Task: estimate the ωB97X result for Al2Tl2SSe3 in P3m1, trigonal.
Answer: calculated Eg^dir 5.819 eV

Task: estimate the r2SCAN result for zinc-blende beryllium monosulfide (under 3 GPa pressure).
Answer: calculated Eg^dir 6.215 eV

Experimentally, LaSeF (P63/mmc) has a band gap of 2.81 eV (powder, diffuse reflectance).
Task: estimate the HISS+SOC result for lanthanum fluoroselenide (LaSeF) in P6_3/mmc, hexagonal.
Answer: calculated Eg^dir 2.847 eV

Task: estimate the HSE06 result for ScInW2N6 in Pm.
Answer: calculated Eg^dir 2.606 eV

Q: What does DD-RSH-CAM give for KLiZn3O4 in Cm, monoclinic?
A: The calculated Eg^dir is 5.122 eV.

Q: What does WC give for dilithium oxide (Li2O) in Pnma, orthorhombic (under uniaxial strain of -0.5% in the [010] direction)?
A: The calculated Eg^dir is 5.752 eV.

Task: estimate the AM05 result for InGaAl2O6 in R-3, rhombohedral.
Answer: calculated Eg^dir 3.528 eV

Task: estimate the B3LYP result for NaLa2CsTe4 in P2/m, monoclinic.
Answer: calculated Eg^dir 2.787 eV, GH 12.11 GPa, Hill-averaged Young's modulus 30.98 GPa, ν_VRH 0.280, polycrystalline longitudinal sound velocity 2.928 km/s and transverse sound velocity vt of the polycrystalline aggregate 1.620 km/s

Task: estimate the PBEsol result for Rb2CsKAg4S4 in C2/m, monoclinic ((100) in-plane biaxial strain of +2%).
Answer: calculated Eg^dir 0.335 eV

Q: What does AM05 give for SnSi2 in I4_1/amd, tetragonal (remark: doubtful: the gap is so narrow that the bands may be crossed or inverted)?
A: The calculated Eg^dir is 0.044 eV.

Q: What does HSE06 give for CsRbLi2Se2 in P4mm?
A: The calculated Eg^dir is 3.268 eV, the directionally averaged hole effective mass (harmonic mean) is 0.903 mₑ, the GH is 12.11 GPa, the Hill-averaged Young's modulus is 30.06 GPa, the elastic constant C11 is 41.66 GPa and the elastic constant C12 is 10.62 GPa.

Task: estimate the DD-RSH-CAM result for InSbSSe2 in P3m1, trigonal (shear strain of +3% between the [11-20] and [1-100] directions).
Answer: calculated Eg^dir 0.867 eV

Q: What does HISS give for TlHfS2Cl in P2_1/m, monoclinic?
A: The calculated Eg^dir is 2.582 eV.

Task: estimate the PBEsol+D3(BJ) result for ZnIn2SnO6 in R3, rhombohedral (under uniaxial strain of -1.2% in the [0001] direction).
Answer: calculated Eg^dir 1.313 eV

Experimentally, unstrained SnS2 (CdI2 type, P-3m1) has a smallest direct gap of 2.88 eV (single crystal, forbidden direct transitions, optical absorption).
Q: What does LDA give for 2H-stannic sulfide ((10-10) in-plane biaxial strain of -0.8%)?
A: The calculated Eg^dir is 1.595 eV.

As measured, Mg0.5Zn0.5O (alloy, P63mc) has a band gap of 4.5 eV (film).
Task: estimate the LDA result for ordered Mg0.5Zn0.5O in P-4m2, tetragonal ((001) biaxial strain, ε∥ = -4.5%, ε⊥ = 0).
Answer: calculated Eg^dir 2.097 eV